DFT results

Ni (Fm-3m); PW91; elastic constant C12: 159.2 GPa; elastic constant C44: 123.8 GPa; largest spin moment on one atom: 0.619 μB [experiment: C12 = 147.3 GPa (single crystal, 293 K, adiabatic), C44 = 118 GPa (fcc, single crystal, 298 K), ordered moment = 0.6 μB (for Ni, reduced to saturation at 0 K)]
fcc Co; DFT (PBEsol); elastic constant C12: 198.0 GPa; elastic constant C44: 168.0 GPa; largest spin moment on one atom: 1.681 μB [experiment: C12 = 160 GPa (298 K), C44 = 92 GPa (298 K); Co (cubic close-packed (fcc), nanocrystalline, Fm-3m): ordered moment = 1.8 μB (film, 21.6 nm, for Co, 300 K, SQUID magnetometry)]